Simulation summary

Within r2SCAN+rVV10, trigonal Mo1 Nb1 S6 Ti1 [P3m1] (+1% biaxial strain in the (0001) plane) (remark: doubtful: the average over energy may be far from the value at the Fermi level itself, and can even change the other way) is found to have an electronic density of states near the Fermi level (within about 0.2 eV) of 0.499 states/eV per atom.
cubic Ir1 Pb2 [Fm3̄m] was studied in rev-vdW-DF2, where its electronic density of states near the Fermi level (within about 0.2 eV) equals 0.407 states/eV per atom and its average v_F equals 7.525 10⁵ m/s.
Within MN15-L, orthorhombic B1 C1 Ta1 W2 [Pmc2₁] is found to have an electronic density of states near the Fermi level (within about 0.2 eV) of 0.453 states/eV per atom.
Within DFT (PBEsol), rhombohedral C2 Ta1 V2 [R3̄m] (-0.8% biaxial strain in the (11-20) plane) is found to have an electronic density of states near the Fermi level (within about 0.2 eV) of 0.512 states/eV per atom, a strain-induced change in total energy of 2.705 meV/atom and an average in-plane stress (tensile positive) of -4.501 GPa.
Within TPSS, Mg2Rh3Pt [R-3m] (at 2.5 GPa) is found to have an electronic density of states near the Fermi level (within about 0.2 eV) of 0.622 states/eV per atom.
cubic Cu3 F1 O4 S1 [P4̄3m] was studied in TPSS, where its electronic density of states near the Fermi level (within about 0.2 eV) equals 0.806 states/eV per atom.
Within r2SCAN meta-GGA, tetragonal Co8 Ru1 [I4/mmm] is found to have an electronic density of states near the Fermi level (within about 0.2 eV) of 0.710 states/eV per atom, a spin polarization near the Fermi level of -50.60 % and a maximum site-projected spin moment of 1.896 μ_B.
monoclinic Co6 Rh1 [C2/m] (+1% biaxial strain in the (001) plane) was studied in r2SCAN meta-GGA, where its electronic density of states near the Fermi level (within about 0.2 eV) equals 0.760 states/eV per atom, its spin polarization near the Fermi level equals -60.21 %, its maximum site-projected spin moment equals 1.965 μ_B, its strain-induced change in total energy equals 2.611 meV/atom and its average in-plane stress (tensile positive) equals 3.879 GPa.
Within AM05, orthorhombic tungsten diphosphide is found to have an electronic density of states near the Fermi level (within about 0.2 eV) of 0.181 states/eV per atom.
monoclinic C1 Fe2 Ge2 Hf1 Y1 [Cm] (at 7.5 GPa) was studied in r2SCAN meta-GGA, where its electronic density of states near the Fermi level (within about 0.2 eV) equals 0.451 states/eV per atom.
monoclinic Lu1 O6 V2 [C2/m] was studied in BEEF-vdW, where its electronic density of states near the Fermi level (within about 0.2 eV) equals 0.495 states/eV per atom, its spin polarization near the Fermi level equals 100 % and its maximum site-projected spin moment equals 0.517 μ_B.
orthorhombic Pd1 Ta6 V2 [Immm] (+1.5% uniaxial strain along [010], other dimensions held) was studied in BEEF-vdW, where its electronic density of states near the Fermi level (within about 0.2 eV) equals 0.962 states/eV per atom, its strain-induced change in total energy equals 3.314 meV/atom and its σ (uniaxial, tension positive) equals 4.094 GPa.
rhombohedral As2 Ga5 N1 P2 [R3m] (on the lattice of Al5NP2As2) was studied in DFT (PBEsol), where its electronic density of states near the Fermi level (within about 0.2 eV) equals 0.068 states/eV per atom.
rhombohedral lanthanum orthoferrite (LaFeO₃) [R3̄c] was studied in AM05, where its electronic density of states near the Fermi level (within about 0.2 eV) equals 0.562 states/eV per atom, its spin polarization near the Fermi level equals -61.31 % and its maximum site-projected spin moment equals 2.650 μ_B. Experimentally, LaFeO3 (Pnma) has an ordered moment of 4.6 μB (for Fe).
orthorhombic Cu2 In1 Sn1 [Pmmn] (started as P21/m) was studied in r2SCAN meta-GGA, where its electronic density of states near the Fermi level (within about 0.2 eV) equals 0.326 states/eV per atom and its total energy with respect to the Pmmn structure equals 0.00 meV/atom.
orthorhombic Sn1 Ti2 W3 [Cmmm] was studied in DFT (PBEsol), where its electronic density of states near the Fermi level (within about 0.2 eV) equals 0.959 states/eV per atom.
tetragonal In1 Mg2 O4 [I4/mmm] was studied in r2SCAN meta-GGA, where its electronic density of states near the Fermi level (within about 0.2 eV) equals 0.846 states/eV per atom.
Within r2SCAN+SOC, rhombohedral Au1 Ga4 Sb1 [R3̄m] is found to have an electronic density of states near the Fermi level (within about 0.2 eV) of 0.378 states/eV per atom.
PdTeSe [Pmn21] was studied in DFT-LDA, where its electronic density of states near the Fermi level (within about 0.2 eV) equals 0.593 states/eV per atom.
Within DFT-LDA, hexagonal Ge1 Mn3 [P6₃/mmc] (at 16 GPa) is found to have an electronic density of states near the Fermi level (within about 0.2 eV) of 1.507 states/eV per atom, a spin polarization near the Fermi level of 45.99 % and a maximum site-projected spin moment of 1.012 μ_B. Experiment gives Ge1 Mn3 (P63/mmc) an ordered moment of 2.5 μB (for Mn, roughly, at 100 K, by neutron diffraction, on a powder).
tetragonal Cu1 Ga3 La1 [I4mm] (+2% uniaxial strain along [110]) was studied in DFT-LDA, where its electronic density of states near the Fermi level (within about 0.2 eV) equals 0.356 states/eV per atom.
Within vdW-DF3-opt2, tetragonal Ag1 Cu2 I4 [P4̄2m] is found to have an electronic density of states near the Fermi level (within about 0.2 eV) of 0.768 states/eV per atom.
Within r2SCAN+SOC, orthorhombic Ge1 Hf1 Si2 W2 [Amm2] is found to have an electronic density of states near the Fermi level (within about 0.2 eV) of 0.413 states/eV per atom.
Within DFT-LDA, tetragonal Al3 Ru2 [I4/mmm] (at 5 GPa) is found to have an electronic density of states near the Fermi level (within about 0.2 eV) of 0.260 states/eV per atom.